DFT results

## Mg2Zn3STe4 (R3m)
r2SCAN+D3(BJ)-ATM results
CBM effective mass: 0.16 mₑ

## MoW3O12 (P1)
HISS results
remark: doubtful
direction-averaged hole mass mh (harmonic mean): 1.474 mₑ

## RhPtAl2 (Cmmm)
N12 results
mean atomic volume: 13.7 Å³/atom

## In5P4Sb (Cm)
PBEsol+D3(BJ) results
calculated bandgap energy: 0.19 eV

## Ti2RuPtGa2 (P-6m2)
DFT (r2SCAN) results
room-temperature resistivity: 32.3 μΩ-cm

## bismuth sulfide bromide (P2_1/m)
MACE-MPA-0+D3(BJ) (machine-learned potential) results
remark: without LO-TO splitting
highest phonon wavenumber at q = 0 (without LO–TO splitting): 270 cm-1
expt.: BiSBr (Pnma): highest zone-centre phonon 287 cm⁻¹ (at room temperature, by Raman spectroscopy, on crystals)

## SiGe3S4Se4 (P1)
DFT-PBEsol results
shear modulus (VRH average): 13.49 GPa
polycrystalline Young's modulus (Hill): 33.22 GPa
largest normal-mode wavenumber at the simulation cell's Brillouin-zone center: 505.9 cm-1
mixing energy relative to GeSSe and SiSSe in the Cc structure: -1.896 meV per atom
νH: 0.232
longitudinal acoustic velocity (polycrystalline average): 3.173 km s⁻¹

## Cs2Na2Mg4As3P (I4mm), at 8 GPa
DFT (r2SCAN) results
mean atomic volume: 23.1 Å³/atom

## fluorite-type strontium chloride, ε_biax = -3% in the (001) plane
DFT-PBEsol results
strain energy per atom: 14.02 meV per atom
average in-plane stress (tensile positive): -2.695 GPa

## Fe3GaAl2 (P4/mmm), ε_biax = -1.2% in the (001) plane
DFT-PBEsol results
average DOS within approximately ±0.2 eV of the Fermi level: 1.084 states/eV per atom
spin polarization around the Fermi energy: -70.82 %
largest single-site spin moment (m_max): 0.783 Bohr magnetons
strain energy per atom: 2.674 meV per atom

## Ga2Al3As3Sb2 (Imm2)
DFT-PBEsol results
formation energy from the elements: -0.25 eV/atom

## CsTlSiCl5Br (Imm2), cell parameters taken from CsTlGeCl5Br
hybrid DFT (HSE06) results
mean nearest-neighbor separation: 2.535 Å
average distance from the Si site to its 6 nearest neighbors: 2.252 Å

## beta-cristobalite silicon dioxide (I-42d)
DFT-PBEsol results
formation energy from the elements: -2.89 eV/atom
expt.: SiO2 (phase not stated): formation enthalpy -910.7 kJ/mol, or -3.146 eV/atom (298 K)

## L12 TiPt3 (Pm-3m), on the lattice of HfPt3
DFT (LDA) results
lowest optical phonon frequency at Γ (imaginary shown as negative): 86.04 cm-1

## InGa3Te3S (P3m1), at 1 GPa
MACE-MPA-0+D3(BJ) (machine-learned potential) results
mean atomic volume: 28.1 Å³/atom

## Hf2Cr3Mn (R-3m)
MACE-MPA-0 (machine-learned potential) results
remark: without LO-TO splitting
highest phonon wavenumber at q = 0 (without LO–TO splitting): 343 cm-1

## palladium silicide (R-3m)
hybrid DFT (HSE06) results
remark: doubtful: it includes the strain energy of another functional's geometry
formation energy from the elements: -0.76 eV/atom
expt.: Pd2Si (P-62m): formation enthalpy -240 kJ/mol, or -0.828 eV/atom (298 K)

## CdAl2 (Fm-3m)
LDA (VWN) results
average DOS within approximately ±0.2 eV of the Fermi level: 0.335 states/eV per atom
⟨vF⟩: 10.75 10⁵ m/s

## ZrTi2W (P4/mmm)
EAM (force field) results
shear modulus (VRH average): 57.67 GPa
polycrystalline Young's modulus (Hill): 154.0 GPa
elastic constant C11: 195.0 GPa
elastic constant C12: 140.3 GPa
elastic constant C13: 138.1 GPa
elastic constant C33: 181.9 GPa

## Sc6SiGeC2 (Fm-3m), ε_biax = +1.6% in the (001) plane
HSE03 results
lowest optical phonon frequency at Γ (imaginary shown as negative): 78.93 cm-1

## CuAu-ordered copper indium diselenide, ε_biax = +1.5% in the (001) plane
DFT-PBEsol results
lowest optical phonon frequency at Γ (imaginary shown as negative): 50.62 cm-1
average lattice thermal conductivity at 300 K: 8.328 W/(m K)
phonon thermal conductivity κph in the plane normal to c at 300 K: 8.853 W/(m K)
phonon thermal conductivity along the c-axis at 300 K: 7.279 W/(m K)
directionally averaged lattice thermal conductivity at 300 K without isotope scattering: 8.401 W/(m K)
expt.: unstrained CuInSe2 (I-42d): thermal conductivity 4.6 W/(m K) (300 K); unstrained CuInSe2 (chalcopyrite, I-42d): thermal conductivity 3.7 W/(m K) (300 K), thermal conductivity 0.086 W/(cm K)

## LaZn3Al (I4mm)
WC results
average DOS within approximately ±0.2 eV of the Fermi level: 0.443 states/eV per atom

## SrPt2B2N (I4/mmm), at 5 GPa
mBEEF results
average DOS within approximately ±0.2 eV of the Fermi level: 0.228 states/eV per atom

## WMo2O8 (P-3m1)
rVV10 results
formation energy from the elements: -2.10 eV/atom

## RhCu5 (Cmmm)
PET-MAD-S 1.6 (machine-learned potential) results
mean atomic volume: 11.9 Å³/atom

## Zr3Au (Pm-3n), cell parameters taken from Ti3Au
DFT (r2SCAN) results
mean nearest-neighbor separation: 2.617 Å
average distance from the Zr site to its 14 nearest neighbors: 2.954 Å

## Sr2NiCuSb2 (P-6m2)
HISS results
calculated bandgap energy: 0.00 eV

## silver aluminium selenide (P3m1), +1.5% strain along [1-100], no Poisson relaxation
DD-RSH-CAM results
calculated bandgap energy: 1.88 eV
expt.: unstrained AgAlSe2 (chalcopyrite, I-42d): band gap 2.55 eV

## GaAlSe2 (Pnma)
DFT (r2SCAN) results
CBM effective mass: 0.43 mₑ

## Sr3GeO (Imma)
MACE-MPA-0 (machine-learned potential) results
shear modulus (VRH average): 28.29 GPa
polycrystalline Young's modulus (Hill): 70.85 GPa
νH: 0.252
longitudinal acoustic velocity (polycrystalline average): 4.343 km s⁻¹
transverse sound velocity vt of the polycrystalline aggregate: 2.500 km s⁻¹
θD^el: 279.8 K

## MnWV4 (F-43m)
LDA+SOC results
magnetization M: 0.27 μ_B/atom

## CrMoIr8 (P4/m)
WC results
magnetization M: 0.15 μ_B/atom